Task: estimate the r²SCAN+rVV10 result for ReTiHf$_{2}$ in Fm$\bar{3}$m, No. 225.
Answer: volume per atom 18.3 Å³ per atom

Q: What does r²SCAN give for HgSO4 in Pmn21?
A: The volume per atom is 12.8 Å³ per atom.
Measurements on it find a volume of 12.59 Å³/atom (diffraction).